Crystal  Space group  Case  Method  Remark  Result  experiment
VTaO4  No. 65  -  r2SCAN+rVV10  -  magnetic moment 0.3 μ_B/atom  -
Hf2LaNaO6  No. 44  -  DFT (r2SCAN)  -  calculated smallest valence-to-conduction band gap at the same k-point 4.728 eV  -
AlCuCoTi  No. 99  -  DFT (r2SCAN)  doubtful: it includes the strain energy of another functional's geometry  enthalpy of formation -0.3 eV/atom  -
PtTiSi  No. 62  biaxial ε_∥ = -2.4%, (100) plane  DFT-PBE  -  calculated band-gap energy 0.0 eV  -
B3 magnesium selenide  -  -  DFT-PBE  -  bulk modulus B 44 GPa  MgSe (Fm-3m): bulk modulus = 62.8 GPa (powder, energy-dispersive X-ray diffraction under pressure)
CuPt-ordered In2PAs  -  under uniaxial strain of -1% in the [0001] direction  PBE+D3(BJ)  doubtful: the gap is so narrow that the bands may be crossed or inverted  calculated smallest valence-to-conduction band gap at the same k-point 0.021 eV  -
ZnSiTe3  No. 161  -  DFT-PBEsol  doubtful  electronic density of states near the Fermi level (within about 0.2 eV) 0.348 states/eV per atom  -
lithium hydride  No. 225  +2% axial strain along [111] at fixed cross-section  PBE+D3(BJ)  -  calculated band-gap energy 2.9 eV  -
AlB3As4  No. 44  -  PBE+D3(BJ)  -  volume 19 Å^3/atom  -
CdCaAsBr  No. 25  at 1 GPa  DFT-PBE  -  length of lattice vector a 4.675 Å; unit-cell parameter b 5.019 Å; lattice constant c 5.875 Å; crystallographic density D_x 3.701 g/cc; mean nearest-neighbour (NN) spacing 2.700 Å; min. Cd–1NN distance 2.559 Å  -
LAO  No. 156  -  SevenNet-0+D3(BJ) (machine-learned potential)  -  softest optical mode frequency at q = 0 (negative if unstable) 98.81 cm-1  -
Ti3GeO8  No. 156  -  GFN1-xTB (tight binding)  -  calculated smallest valence-to-conduction band gap at the same k-point 3.227 eV  -
Mo2S3Se  No. 164  -  HSE06@PBE  -  calculated band-gap energy 1.0 eV  Mo2S3Se (alloy, P63/mmc): optical gap = 1.79 eV (1 layer, photoluminescence)
Ca2HfZrO6  Fm-3m  at 3 GPa  DFT (r2SCAN)  -  length of lattice vector a 8.139 Å; crystallographic density D_x 5.494 g/cc; mean nearest-neighbour (NN) spacing 2.197 Å; mean bond length between the Ca site and its 12 nearest neighbours 2.877 Å  -
Na2K3Cl5  No. 71  under uniaxial strain of -0.5% in the [010] direction  DFT-PBEsol  -  calculated band-gap energy 5.0 eV  -
A-lanthana  -  biaxial ε_∥ = -2.4%, (0001) plane  MS2  -  strain energy per atom 14.85 meV/atom; mean in-plane normal stress in the tension-positive convention -6.165 GPa  -
HfGeSi2O8  No. 156  -  DFT-PBEsol  -  volume 21 Å^3/atom  -
Eu2OTe  R-3m  +0.8% uniaxial strain along [11-20]  DFT-PBE  -  volume 24 Å^3/atom  -
SnZrS4  No. 65  -  revTPSS  -  electronic density of states near the Fermi level (within about 0.2 eV) 0.065 states/eV per atom  -
PdPtGe2  No. 4  -  DFT (r2SCAN)  -  electronic density of states near the Fermi level (within about 0.2 eV) 0.284 states/eV per atom  -
hcp scandium  -  +2.25% (10-10) biaxial strain, out-of-plane dimension fixed  MACE-MPA-0 (machine-learned potential)  -  softest optical mode frequency at q = 0 (negative if unstable) 134.7 cm-1  -
MgInGe  F-43m  -  DFT (r2SCAN)  -  volume 24 Å^3/atom  -
θ-aluminum oxide  No. 12  sheared by +1.12% between the [001] and [010] axes  DFT-PBE  -  strain energy per atom 0.247 meV/atom; τ_shear 0.725 GPa  -
Ge3Si3N8  No. 174  -  DFT-PBE  -  softest optical mode frequency at q = 0 (negative if unstable) 137.0 cm-1  -
NiCoFe  No. 107  biaxial ε_∥ = -2%, (100) plane  DFT (r2SCAN)  -  electronic density of states near the Fermi level (within about 0.2 eV) 0.726 states/eV per atom; mean magnitude of the group velocity on the Fermi surface 3.688 10⁵ m/s; spin polarization near the Fermi level -64.70 %; highest spin moment of any atom 2.861 μB  -
Zr2CTe  No. 194  -  SevenNet-0 (machine-learned potential)  -  shear modulus (VRH average) 66.19 GPa; Hill-averaged Young's modulus 168.9 GPa; elastic stiffness c11 189.7 GPa; elastic stiffness c12 74.87 GPa; elastic stiffness c13 87.38 GPa; elastic stiffness c33 268.8 GPa  -
NbW7  Cmmm  -  MACE-MPA-0 (machine-learned potential)  -  volume 16 Å^3/atom  -
alpha-Si3N4  P31c  -1% uniaxial strain along [0001]  GFN1-xTB (tight binding)  -  CBM effective mass 0.85 m₀  Si3N4 (amorphous): electron mass = 0.5 m_e (film, approximate value)
RbAgO  I4/mmm  started as I-4  DFT-PBE  -  ΔE (vs. I4/mmm phase) 0.00 meV/atom  -
MnVRbO6  No. 74  +2.25% (100) biaxial strain, out-of-plane dimension fixed  DFT (LDA)  -  mean nearest-neighbour (NN) spacing 1.947 Å; min. Mn–1NN distance 1.767 Å; longest Mn–neighbour distance in the first coordination sphere 1.803 Å  -
MgSnO3  R3c  -  revPBE+D3  doubtful: it includes the strain energy of another functional's geometry  energy measured from that of the R-3 ordering with an unlike-pair fraction of 25% 33.02 meV/atom  -
WNb2TaO8  No. 35  -  DFT (r2SCAN)  -  electronic density of states near the Fermi level (within about 0.4 eV) 0.381 states/eV per atom  -